When Sn3Ge5Si4C4 (Cm, monoclinic) is calculated with r2SCAN meta-GGA, the formation energy from the elements is 0.24 eV atom⁻¹. When the neutral V_Li defect (site 1 of 2) in Li3FeF6 (lithium hexafluoroferrate) (P-31m, trigonal) (30-atom cell) is calculated with DFT-LDA, the avg. 1NN radial relaxation around the defect (+ outward, − inward) is 0.144 Å and the greatest distance moved by any host atom is 0.162 Å. We ran PET-MAD-S 1.6 (machine-learned potential) on Hf3Zr3C4N2 (P321, trigonal) and found that its formation energy from the elements is -1.25 eV atom⁻¹. When WMo (C2/m) is calculated with EAM (force field), the volume is 15.8 Å³/atom. We ran BLYP on ZnCdCr4S8 (F-43m) (remark: doubtful: it includes the strain energy of another functional's geometry) and found that its ΔE_mix vs. Fd-3m ZnCr2S4 and Fd-3m CdCr2S4 is 5.962 meV/atom. We ran HSE06@PBE on Mg4SnGeSi2O12 (P1) and found that its calculated bandgap energy is 4.67 eV. When a (1 1 0)-oriented surface of coloradoite (mercury telluride) (9.2 Å film) is calculated with HSEsol, the calculated direct band gap is 1.213 eV. Experimentally, bulk HgTe (F-43m) has a band gap of 0 eV (a semimetal, at an unstated temperature). We ran DFT (PBEsol) on Co substituting for Cu in PtCuAl3 (P3m1) (1 in 6) and found that its a-axis length is 4.174 Å, its c-axis lattice parameter is 5.038 Å, its average nearest-neighbor distance at the 11-coordinate dopant site is 2.593 Å and its relative variation of the volume per atom is -0.982 %.